First-principles data

ZnAgPO4 [P21/c, no. 14] / r2SCAN meta-GGA / formation energy from the elements -1.80 eV per atom
YSe [P63/mmc, no. 194] / r2SCAN meta-GGA / maximum on-site magnetic moment 0.20 μ_B / saturation magnetisation μ_0M_s 0.00 T / spin polarization ratio at the Fermi energy (absolute value) 0.0 % / FM stabilisation energy against the most favourable competing order -17 meV per magnetic atom
CaGe2F6 [P21/c, no. 14] / r²SCAN+rVV10 / formation energy from the elements -2.87 eV per atom
AcCl3 [P63/m, no. 176], gap: HSE06, wavelength: 589, thickness: 500 / r²SCAN+rVV10 with independent particles and HSE06's gap, where absorption reaches 1 per μm / photon energy at which the absorption coefficient reaches 1 μm⁻¹ 6.91 eV
Na3AlP2O8 [P-4c2, no. 116] / r²SCAN+rVV10 / density 2.45 g/cc / energy relative to competing phases 63 meV/atom / cohesive energy (E_coh) 5.25 eV per atom
SnPdK [P4/nmm, no. 129] / r2SCAN meta-GGA / V/N 29.7 Å³/atom
Sr2ZnTeO6 [I4/m] / r²SCAN+rVV10 / computed band gap 2.47 eV; vs experiment: Sr2ZnTeO6 (C2/m): band gap 4.14 eV (powder, 298 K, diffuse reflectance)
InTeCl [Pnnm, no. 58] / r²SCAN+rVV10 / density 4.83 g/cc / energy relative to competing phases 1 meV/atom / cohesive energy (E_coh) 3.03 eV per atom